crystal	symmetry	case	functional	remark	result	experiment
trigonal CaO8Zn7	No. 156	-	MS0	-	me* 0.21 mₑ	-
hexagonal AgScZn4	No. 186	-	r2SCAN+SOC	-	E_f -0.22 eV/atom	-
Cd2Zn4S5Te	P3	-4.5% biaxial strain in the (0001) plane, other dimensions held	evGW0@r2SCAN	-	calculated lowest direct bandgap 3.118 eV	-
orthorhombic Bi3IrMn	No. 65	-	TM	-	DOS within ~0.2 eV of EF 0.434 states/eV per atom; spin polarisation in the vicinity of the Fermi level 17.27 %; highest spin moment of any atom 3.999 μ_B	-
rhombohedral C4OSn5	No. 166	-	DFT (LDA)	doubtful: it includes the strain energy of another functional's geometry	E_f 0.74 eV/atom	-
tetragonal CCrNNb	No. 123	-	DFT-PBEsol	-	V/N 9.9 A^3/atom	-
cubic BaO3V	No. 221	-	LDA+U	-	DOS within ~0.2 eV of EF 0.294 states/eV per atom; spin polarisation in the vicinity of the Fermi level 100 %; highest spin moment of any atom 1.130 μ_B	-
Bi2AsSe2	C2/m	-	HSE06+D3(BJ)	-	calculated VBM–CBM gap 0.38 eV	-
orthorhombic CCePRu2	No. 63	+1.5% biaxial strain in the (001) plane	DFT-r2SCAN	-	cell parameter a 3.919 Å; unit cell dimension b 11.20 Å; cell parameter along the c axis 6.950 Å; ρ 8.390 g/cm³; average nearest-neighbor distance ⟨dNN⟩ 2.150 Å; shortest Ce–neighbor distance in the first coordination shell 2.679 Å	CCePRu2 (Cmcm): a = 3.89 Å (on the paper's own axes)
hexagonal ordered MoS0.5Te1.5	No. 187	P3m1 order with 12% unlike pairs	PBE0	doubtful: it includes the strain energy of another functional's geometry	ΔE relative to the P3m1 ordered structure (22% unlike pairs) 11.86 meV atom⁻¹	-
Lu3PdNi2	P4/mmm	-	DFT-r2SCAN	-	V/N 18.3 A^3/atom	-
PdCoNi4	Pmmm	-	DFT-PBEsol	-	DOS within ~0.2 eV of EF 1.321 states/eV per atom; spin polarisation in the vicinity of the Fermi level -75.20 %; highest spin moment of any atom 1.779 μ_B; MAE (positive for easy axis) 0.038 meV atom⁻¹; magnetocrystalline anisotropy energy per unit volume (positive values favor an easy axis) 0.543 MJ/m³; atomic orbital magnetic moment (most magnetic element) 0.078 μ_B	-
tetragonal Al3Co2Pt	No. 123	-	TPSS	-	DOS within ~0.2 eV of EF 0.319 states/eV per atom	-
tetragonal AlIr6Zr	No. 123	-	DFT-r2SCAN	-	V/N 14.8 A^3/atom	-
Nb4GaC2	R-3m	-	DFT-r2SCAN	-	V/N 14.4 A^3/atom	-
trigonal silver yttrium molybdate	No. 164	-	DFT-PBEsol	-	E_f -2.12 eV/atom	-